First-principles data

DFT-r2SCAN gives silver orthovanadate (C2/c) (ε_biax = -0.75% in the (001) plane) an average volume per atom of 14.3 Å³/atom. In the lab, unstrained Ag3VO4 (C2/c) shows a volume of 14.55 Å³/atom (153 K, diffraction).
DFT-PBEsol predicts that Ba2BiTaO6 (I4/m) has an average volume per atom of 15.7 Å³/atom.
PBE+D3(BJ) predicts that BiNbSe4 (P-6m2) has an average volume per atom of 23.9 Å³/atom.
DFT-PBEsol gives Pb2SnTiO6 (Amm2) (ε_biax = -1% in the (001) plane) an average volume per atom of 13.1 Å³/atom.
PET-OMAD-S (machine-learned potential) predicts that PbZrO2Se (P4mm) (ε_biax = +2% in the (100) plane) has an average volume per atom of 19.6 Å³/atom.
DFT-r2SCAN predicts that TaGeSi (Fdd2) (uniaxial strain ∥ [100]: +1%) has an average volume per atom of 15.5 Å³/atom.
DFT-PBEsol gives KAgH2S2 (P-4m2) (at 8 GPa) an average volume per atom of 14.5 Å³/atom.
SCAN gives zinc blende Si0.5Ge0.5 (ε_biax = +3.6% in the (110) plane) an average volume per atom of 22.6 Å³/atom.
PET-OMat-S+D3(BJ) (machine-learned potential) gives rubidium bromide (Pm-3m) (ε_biax = +1% in the (001) plane) an average volume per atom of 35.3 Å³/atom. As measured, unstrained RbBr (Fm-3m) has a volume of 40.65 Å³/atom (diffraction).
PBE+D3(BJ) predicts that BiTaSe4 (Cm) (ε_biax = +2% in the (100) plane) has an average volume per atom of 25.7 Å³/atom.
DFT-PBE predicts that ThCr2Si2-type LaCo2Si2 has an average volume per atom of 16.1 Å³/atom. Experimentally, it has a volume of 16.27 Å³/atom (diffraction).
PET-OMAD-S (machine-learned potential) predicts that SrBi (Cmcm) (at 3 GPa) has an average volume per atom of 32.9 Å³/atom.
PET-OMat-S+D3(BJ) (machine-learned potential) gives rhombohedral antimony triselenide an average volume per atom of 26.5 Å³/atom. As measured, Sb2Se3 (Pnma) has a volume of 27.09 Å³/atom (diffraction).
DFT-PBEsol gives Cd2ZnS2Se (I-4m2) (ε_biax = -1% in the (001) plane) an average volume per atom of 23.7 Å³/atom.
GFN1-xTB (tight binding) predicts that ordered In0.25Ga0.5Al0.25P (Cm) (ε_biax = -2% in the (010) plane) has an average volume per atom of 22.3 Å³/atom.
MACE-MPA-0 (machine-learned potential) gives monoclinic titanium monoxide an average volume per atom of 10.9 Å³/atom. Experiment gives it a volume of 10.80 Å³/atom (diffraction).
DFT-PBE predicts that RuSi2 (Fm-3m) has an average volume per atom of 15.3 Å³/atom.
DFT-PBEsol predicts that MgCrO2 (R-3m) (remark: not the ground state) has an average volume per atom of 9.0 Å³/atom.
GFN1-xTB (tight binding) gives 2H-aluminium phosphide (at 4 GPa) an average volume per atom of 20.4 Å³/atom.
PET-OMAD-S+D3(BJ) (machine-learned potential) gives ordered Sn0.75Si0.25SSe (P-3m1) an average volume per atom of 21.1 Å³/atom.
revPBE predicts that ordered Mg0.5Zn0.5O (P3m1) has an average volume per atom of 12.7 Å³/atom.
DFT (LDA) predicts that ordered Hf0.5Ti0.5VO4 (Imm2) (ε_biax = -0.8% in the (001) plane) has an average volume per atom of 10.2 Å³/atom.
optB88-vdW gives lutetium nickel borocarbide (I4/mmm) (ε_biax = +3.6% in the (110) plane) an average volume per atom of 11.2 Å³/atom.
DFT-PBEsol predicts that titanium mononitride has an average volume per atom of 9.3 Å³/atom. As measured, it has a volume of 9.49 Å³/atom (diffraction).